Simulation summary

| Compound | Space group | System | expt. | Functional | Remark | Heat of formation [eV/atom] |
|---|---|---|---|---|---|---|
| U2NiZnSn2 | P-6m2 | - | - | AM05 | doubtful: it includes the strain energy of another functional's geometry | -0.05 |
| Cr3Pt5 | P4/mmm, no. 123 | - | - | r²SCAN | - | -0.27 |
| SOBr2 | P21/m | - | - | r2SCAN+D4 | doubtful: it includes the strain energy of another functional's geometry | -0.61 |
| YLuTi2O6 | P-3m1 | - | - | LDA | doubtful: it includes the strain energy of another functional's geometry | -3.54 |
| WTaRe2Te8 | Imm2, no. 44 | - | - | SG4 | doubtful: it includes the strain energy of another functional's geometry | -0.03 |
| SrNiMnGe2 | I-4m2, no. 119 | - | - | vdW-DF | doubtful: it includes the strain energy of another functional's geometry | -0.37 |
| TiAg | Pm-3m, no. 221 | - | TiAg (P4/nmm): formation enthalpy = -3.199 kJ/mol (powder, direct synthesis calorimetry) | r2SCAN-L | - | 0.14 |
| Ta2In3 | P4/m | - | - | LDA | - | 0.21 |
| NbRu5Al4 | P4/mmm, no. 123 | - | - | GGA-PBEsol | - | -0.59 |
| Cr2FeGaN | P4/mmm | - | - | r²SCAN | - | -0.17 |
| BiO2 | C2/c | - | - | GGA-PBEsol | - | -1.10 |
| PbZrSn2O7 | P2_1/m, no. 11 | - | - | HSE | - | -2.08 |
| SrIn2SnO6 | R-3, no. 148 | - | - | LAK | doubtful: it includes the strain energy of another functional's geometry | -2.20 |
| TiNb4Pt3 | Cmmm | - | - | GAM | - | -0.39 |
| MgSb4Te7 | P-3m1, no. 164 | - | - | vdW-DF-cx | doubtful: it includes the strain energy of another functional's geometry | -0.25 |
| Hf3InO | Cmcm, no. 63 | - | - | MACE-MPA-0 (machine-learned potential) | - | -1.13 |
| Nb3SiC | Cmcm, no. 63 | - | - | PET-MAD-S 1.6 (machine-learned potential) | - | -0.75 |
| Ni5In2Sn | I4/mmm, no. 139 | - | - | PET-OMat-S (machine-learned potential) | - | -0.04 |
| SnGeSe2 | C2 | - | - | r²SCAN | - | -0.28 |
| Co5PdMn2 | R3m | - | - | r²SCAN | - | 0.07 |
| Mn6CoAl | P4/mmm, no. 123 | - | - | SevenNet-l3i5 (machine-learned potential) | - | -0.07 |
| ScPtCuGa | F-43m | - | - | RPA@r2SCAN | - | -0.73 |
| Mo3S4Te2 | P3m1, no. 156 | - | - | r2SCAN+D3(BJ) | - | -0.72 |
| ordered TaReS0.5Te3.5 | P3m1, no. 156 | - | - | HSE | doubtful: it includes the strain energy of another functional's geometry | -0.25 |
| SrFeAl2 | P2_1/m, no. 11 | - | - | GGA-PBEsol | - | -0.10 |
| CaMgPH | R-3m | - | - | RPA@r2SCAN | doubtful: it includes the strain energy of another functional's geometry | -0.92 |
| CaSnCl6 | R-3, no. 148 | - | - | PET-OMat-S (machine-learned potential) | - | -1.64 |
| ZrTa2SiC4 | P3m1 | - | - | LAK | - | -0.10 |
| Rb2Ag2HfO4 | C222, no. 21 | - | - | rMS-RPBEl | - | -1.36 |
| ordered Ta0.5Nb0.5VO3 | R3, no. 146 | ferromagnetic | - | GGA-PBEsol | - | -2.37 |
| La3Al15Ge5O37 | Cc, no. 9 | - | - | HSE | - | -2.74 |
| L10 TiAl | - | - | formation enthalpy = -72.7 kJ/mol | r²SCAN | - | -0.45 |